Simulation summary

With DFT (PBEsol), we obtain for Au<sub>2</sub>InSb (P2<sub>1</sub>/m) (P21/m order with 60% unlike pairs) a V/N of 21.3 Å3/atom. With HSE06 hybrid DFT, we obtain for AgCuIn<sub>2</sub>Se<sub>2</sub>Te<sub>2</sub> (C2) a calculated electronic band gap of 0.76 eV. With GFN1-xTB (tight binding), we obtain for Sn2Si5C6Ge (R3m) a V/N of 13.0 Å3/atom. Measurements on unstrained SiS2 (Ibam) find a volume of 24.65 Å³/atom (diffraction). With r²SCAN+D3(BJ), we obtain for orthorhombic silicon(IV) sulfide (Ibam) (-1% uniaxial strain along [001]) a V/N of 23.9 Å3/atom. Calculations on Fe2Co2Al7 (C2/m) with DFT (PBEsol) yield a net magnetization of 0.18 μB per atom. Calculations on CrRu<sub>2</sub> (C2/m) (-2.4% biaxial strain in the (001) plane) with PET-OMat-S (machine-learned potential) yield a strain energy of 24.80 meV per atom and an average in-plane stress (σ<sub>xx</sub> + σ<sub>yy</sub>)/2 (tensile > 0) of -13.31 GPa. Calculations on IrCo<sub>3</sub>Ni (Imm2) (+1% biaxial strain in the (010) plane) with r2SCAN meta-GGA yield a V/N of 11.6 Å3/atom. With HSE06+D3(BJ), we obtain for V<sub>3</sub>S<sub>3</sub>Se<sub>2</sub>Te (P3m1) a net magnetization of 0.34 μB per atom.